RaMn2N2 (radium manganese nitride) (space group I4/m, #87) was studied in r²SCAN, where its volume equals 20.2 Å3/atom. intermetallic HfPt4Al (space group Amm2, #38) was studied in r²SCAN, where its volume equals 15.7 Å3/atom. SrNiO2 (strontium nickel oxide) (space group Pmmn, #59) was studied in r²SCAN+U, where its volume equals 13.2 Å3/atom. In experiments on SrNiO2 (Cmcm), the volume is 14.34 Å³/atom (diffraction). In2BiSb (space group P2/m) was studied in r²SCAN+rVV10, where its volume equals 34.7 Å3/atom.